crystal	symmetry	system	lab value	method	result
D022 TaPt3	I4/mmm, tetragonal	-	TaPt3 (Pmmn): volume 15.39 Å³/atom (diffraction)	r2SCAN meta-GGA	volume 15.6 Å³/atom
Mn2NiCu	I4/mmm	(213) surface	-	r2SCAN meta-GGA	γ_surf 2.02 J/m²